First-principles data

Stillinger-Weber (force field) gives Zn5SSe2Te2 (Cm) a volume per atom of 24.5 Å³/atom.

PBE gives the (110) face of rock-salt calcium telluride (No. 225) (20.0 Å thick film) a calculated energy gap of 1.29 eV. Experimentally, bulk CaTe (Fm-3m) has an optical gap of 4.1 eV.

PBEsol gives nitrogen on the oxygen site (4-fold site) in manganese pyrovanadate (No. 12) (sublattice concentration 1/21) a calculated energy gap between occupied and unoccupied states of 0.000 eV.

PBEsol predicts that nitrogen on the oxygen site (next to 1 W) in K2TiWO6 (No. 38) (sublattice concentration 1/18) (remark: doubtful) has a mean density of states in a window of roughly ±0.4 eV centred on E_F of 0.149 states/eV per atom.

AM05 gives the (110) face of anatase hafnia (4.2 Å thick film) an ionization energy of 5.11 eV.

PBEsol gives the (100) face of calcium diazenide (No. 139) (5.3 Å thick film) a mean density of states in a window of roughly ±0.2 eV centred on E_F of 0.609 states/eV per atom.

r2SCAN predicts that lead on the copper site in KY2CuS4 (No. 63) (sublattice concentration 1/4) (remark: doubtful) has an energy of substitution of 3.36 eV.

PBEsol predicts that the (10-10) face of Si2CGe (No. 186) (14.7 Å thick film) has a surface energy per unit area of 0.27 J/m^2.

MEAM (force field) gives the (100) surface of PtNi3 (C2/m) (4.2 Å film) a surface energy per unit area of 1.62 J/m^2.

PBE gives the (001) surface of clinopyroxene MgGeO3 (C2/c) (5.1 Å film) (remark: doubtful: the cells may differ in a second way, such as a distortion that only some of them made, so their differences needn't come from the stated change) an EA of 3.68 eV.

PBEsol gives chlorine on the oxygen site (next to 3 Nb) in niobium(V) oxide (No. 59) (doped with 10% chlorine) a unit-cell edge length a of 3.878 Å, a b-axis lattice constant of 13.02 Å, a lattice constant c of 3.894 Å, an average nearest-neighbor distance at the 3-coordinate dopant site of 2.473 Å and a change in cell volume per atom of 0.717 %.

HSE06 predicts that the (100) face of zirconium dioxide (No. 29) (5.3 Å thick film) (remark: doubtful: the cells may differ in a second way, such as a distortion that only some of them made, so their differences needn't come from the stated change) has a calculated energy gap of 5.25 eV. Experiment gives bulk ZrO2 (phase not stated) a band gap of 5.8 eV.

WC predicts that the (0001) face of Cu3Sn (No. 194) (8.6 Å thick film) has a mean density of states in a window of roughly ±0.2 eV centred on E_F of 0.274 states/eV per atom.

r2SCAN predicts that neutral antisite arsenic on the tin sublattice in cadmium tin arsenide (No. 166) (28-site supercell, all Δμ = 0 relative to the elemental phases) has a formation enthalpy of 0.62 eV.

PBEsol gives neutral interstitial lithium in YScN2 (No. 156) (36-site supercell, all Δμ = 0 relative to the elemental phases) a formation enthalpy of 1.53 eV.

LDA predicts that a free-standing 2D crystal of Sn3GeSSe7 (No. 6) (1 ML) (remark: doubtful) has an electron effective mass m* of 0.34 m₀.